Computed values

Measurements on InSe (R3m) at ambient pressure find a thermal conductivity of 0.76 W/(m K) (along c, 295 K, time-domain thermoreflectance) and a thermal conductivity of 8.5 W/(m K) (in the basal plane, 295 K, beam-offset time-domain thermoreflectance). Measurements on InSe (γ, R3m) at ambient pressure find a thermal conductivity of 0.76 W/(m K) (along c). Calculations on gamma-InSe in R3m (at 6 GPa) with PET-OMat-S+D3(BJ) (machine-learned potential) yield an average κL at 300 K of 6.970 W/m·K, a lattice contribution to the thermal conductivity normal to the c axis at 300 K of 7.567 W/m·K, a κL,c(300 K) of 5.775 W/m·K and a κl,avg (300 K, no isotope scattering) of 7.082 W/m·K. Calculations on tetragonal Al3P2As in P-4m2 (at 4 GPa) with PET-OMat-S+D3(BJ) (machine-learned potential) yield an average κL at 300 K of 32.53 W/m·K, a lattice contribution to the thermal conductivity normal to the c axis at 300 K of 37.52 W/m·K, a κL,c(300 K) of 22.53 W/m·K and a κl,avg (300 K, no isotope scattering) of 32.53 W/m·K. With PBEsol, we obtain for antifluorite sodium sulphide in Fm-3m an average κL at 300 K of 6.131 W/m·K and a κl,avg (300 K, no isotope scattering) of 6.149 W/m·K. Calculations on GaBNP in P3m1 (-2.4% biaxial strain in the (0001) plane) with PET-OMat-S (machine-learned potential) yield an average κL at 300 K of 138.7 W/m·K, a lattice contribution to the thermal conductivity normal to the c axis at 300 K of 167.1 W/m·K, a κL,c(300 K) of 81.85 W/m·K and a κl,avg (300 K, no isotope scattering) of 149.0 W/m·K. With PET-OMat-S+D3(BJ) (machine-learned potential), we obtain for 1T-HfS2 in P-3m1 an average κL at 300 K of 11.18 W/m·K, a lattice contribution to the thermal conductivity normal to the c axis at 300 K of 15.27 W/m·K, a κL,c(300 K) of 3.002 W/m·K and a κl,avg (300 K, no isotope scattering) of 11.26 W/m·K. Calculations on rhombohedral CaCdC2N4 in R-3m (2 + 2 superlattice) with PET-OMAD-S (machine-learned potential) yield an average κL at 300 K of 3.581 W/m·K, a lattice contribution to the thermal conductivity normal to the c axis at 300 K of 3.821 W/m·K, a κL,c(300 K) of 3.100 W/m·K and a κl,avg (300 K, no isotope scattering) of 3.595 W/m·K. Calculations on trigonal Mg2SeTe in P3m1 (+2.25% shear strain between [0001] and [1-100]) with PET-MAD-S 1.6 (machine-learned potential) yield an average κL at 300 K of 10.98 W/m·K, a lattice contribution to the thermal conductivity normal to the c axis at 300 K of 11.59 W/m·K, a κL,c(300 K) of 9.763 W/m·K and a κl,avg (300 K, no isotope scattering) of 11.62 W/m·K. Calculations on hexagonal ScGaCu2O4 in P-6m2 (2 + 2 superlattice) with PET-MAD-S 1.6 (machine-learned potential) yield an average κL at 300 K of 12.62 W/m·K, a lattice contribution to the thermal conductivity normal to the c axis at 300 K of 9.931 W/m·K, a κL,c(300 K) of 17.99 W/m·K and a κl,avg (300 K, no isotope scattering) of 12.75 W/m·K. Calculations on orthorhombic Cu2ZnSnS2Se2 in Fmm2 with PET-MAD-S 1.6 (machine-learned potential) yield an average κL at 300 K of 6.540 W/m·K and a κl,avg (300 K, no isotope scattering) of 6.654 W/m·K. With PET-OMAD-S (machine-learned potential), we obtain for tetragonal Ga2AlN3 in I-4m2 (+1.6% uniaxial strain along [110]) an average κL at 300 K of 98.10 W/m·K, a lattice contribution to the thermal conductivity normal to the c axis at 300 K of 110.8 W/m·K and a κl,avg (300 K, no isotope scattering) of 105.9 W/m·K. With PET-MAD-S 1.6+D3(BJ) (machine-learned potential), we obtain for tetragonal Ga3PAs2 in I-4m2 (+1.2% biaxial strain in the (001) plane) an average κL at 300 K of 30.93 W/m·K, a lattice contribution to the thermal conductivity normal to the c axis at 300 K of 34.32 W/m·K and a κl,avg (300 K, no isotope scattering) of 31.55 W/m·K. With PET-MAD-S 1.6 (machine-learned potential), we obtain for orthorhombic Ga2SeS in Pmn2_1 an average κL at 300 K of 4.887 W/m·K and a κl,avg (300 K, no isotope scattering) of 4.949 W/m·K. With r2SCAN, we obtain for cubic barium chloride in Fm-3m an average κL at 300 K of 3.246 W/m·K and a κl,avg (300 K, no isotope scattering) of 3.282 W/m·K. In the lab, MgSiO3 (enstatite, Pbca) at ambient pressure shows a thermal conductivity of 4.34 W/(m K) (293 K). With PET-OMat-S (machine-learned potential), we obtain for LiNbO3-type magnesium metasilicate (at 3 GPa) an average κL at 300 K of 17.12 W/m·K, a lattice contribution to the thermal conductivity normal to the c axis at 300 K of 17.56 W/m·K, a κL,c(300 K) of 16.25 W/m·K and a κl,avg (300 K, no isotope scattering) of 17.37 W/m·K. Calculations on PbSiS4 in I-4 with r2SCAN (remark: doubtful: two programs disagree under PBEsol) yield an average κL at 300 K of 3.585 W/m·K, a lattice contribution to the thermal conductivity normal to the c axis at 300 K of 3.151 W/m·K and a κl,avg (300 K, no isotope scattering) of 3.599 W/m·K. With PBEsol, we obtain for tetragonal MgHg3S4 in P-4m2 (remark: doubtful: two programs disagree under PBEsol) an average κL at 300 K of 1.453 W/m·K, a lattice contribution to the thermal conductivity normal to the c axis at 300 K of 1.709 W/m·K and a κl,avg (300 K, no isotope scattering) of 1.465 W/m·K.